First-principles data

When InZnLiAsP in Pmm2 is calculated with DFT-r2SCAN, the density is 4.73 g/cm³ and the cohesive energy is 2.83 eV/atom.

We ran DFT-r2SCAN on LiFeAs in I-4m2 and found that its shear modulus is 38 GPa and its Young's modulus is 94 GPa.

When SnGa₂ZnP₄ in I4̄ (temperature: 300, grain: 20) is calculated with DFT-r2SCAN, the lattice thermal conductivity along c at 300 K by the Boltzmann equation in r2SCAN is 46.84 W/(m K).

We ran r2SCAN with the gap of HSE06, with independent particles on AgLaCaSeS₂ in Pnma and found that its film's extinction coefficient k at 248 nm is 1.55 and its film's refractive index n at 248 nm is 2.80.

When GaMoGe₂ in P4₂/mnm is calculated with DFT-HSE06, the calculated band gap is 0.00 eV.

When the ordered AuIn₀.₅Al₀.₅Te₂(010) surface in I222 is calculated with DFT-r2SCAN, the surface energy is 0.06 J/m2.

We ran DFT-HSE06 on tetragonal perovskite TiPbO₃ and found that its energy of formation is -2.38 eV/atom. In experiments on it, the formation enthalpy is -1198.7 kJ/mol (macedonite, 298.15 K).

When In₈Au₅Rb₂ in P3̄m1 (spin-orbit: if heavy) is calculated with the Boltzmann equation for a metal (r2SCAN, scaled by Ziman's formula, with PBEsol's spin-orbit correction), the phonon-limited resistivity at 77 K by Ziman's formula in r2SCAN, with any correction for spin-orbit coupling is 7.04 μΩ cm.

When Cu2ZnBSe3Cl in Pmn21 is calculated with DFT-HSE06, the energy of formation is -0.47 eV/atom.

When SrSb₂ in P2₁/m is calculated with vdW-DF-cx, the net moment is 0.00 μB/atom.

We ran r2SCAN+U on spinel Cr₂CaO₄ and found that its volume is 11.7 Å³/atom. Experiment gives Cr2CaO4 (Pmmn) a volume of 11.79 Å³/atom (diffraction).

We ran DFT-r2SCAN on the ordered Ge₀.₂₅Si₀.₇₅(201) surface in Pna2₁ and found that its surface energy is 1.37 J/m2.

We ran r2SCAN+rVV10 on ReAsS in Pmn2₁ and found that its density is 9.98 g/cm³, its energy above competing phases is 84 meV/atom, its cohesive energy is 5.05 eV/atom and its states at Fermi level is 0.03 per eV per atom.

We ran r2SCAN+rVV10 on TaMnTe in F4̄3m and found that its net moment is 0.00 μB/atom.

When LiPt2Cu2 in R-3m is calculated with phonons alone in r2SCAN, at 300 K, the mean free path of electrons at 300 K in r2SCAN is 22.8 nm.

When VNbO₂Cl₄ in P1 is calculated with DFT-r2SCAN, the volume is 20.5 Å³/atom.

When MoNbO₄ in P2/c is calculated with r2SCAN+U, the calculated Kane energy of the transition across the least direct gap is 0.08 eV, the calculated height of the onset of absorption above the band gap is 0.30 eV, the birefringence at 589 nm is 0.186 and the refractive index at 589 nm is 2.76.

When HfTiO2S2 in P21 is calculated with HSE06, on the structure from r2SCAN+rVV10, the electronic permittivity in HSE06 is 7.85.

When the GaCaC₃(0001) surface in R3̄m is calculated with DFT-r2SCAN, the surface energy is 0.55 J/m2.

When the (01-12) surface of Li5Ga2Al2 in P-3m1 is calculated with DFT-PBEsol, the work function is 3.63 eV.

We ran G0W0 with spin-orbit coupling on 3R-MoS₂ in R3m and found that its calculated band gap is 1.37 eV.

When In₈CuTc₂ in P4/mmm is calculated with PBEsol with the coupling to phonons, the Sommerfeld coefficient γ is 34.89 mJ/(mol K²).

When TlAuS in C2/m is calculated with DFT-r2SCAN, the volume is 27.9 Å³/atom.

We ran r2SCAN, quasi-harmonic to first order on AgLaO₂ in P6₃/mmc and found that its mean linear thermal expansion at 300 K by r2SCAN is 3.1 10⁻⁶/K, its mean linear thermal expansion from 300 to 1000 K by r2SCAN is 4.0 10⁻⁶/K, its mean Grüneisen parameter at 300 K by r2SCAN is 0.48 and its thermal pressure coefficient at 300 K by r2SCAN is 0.89 MPa/K.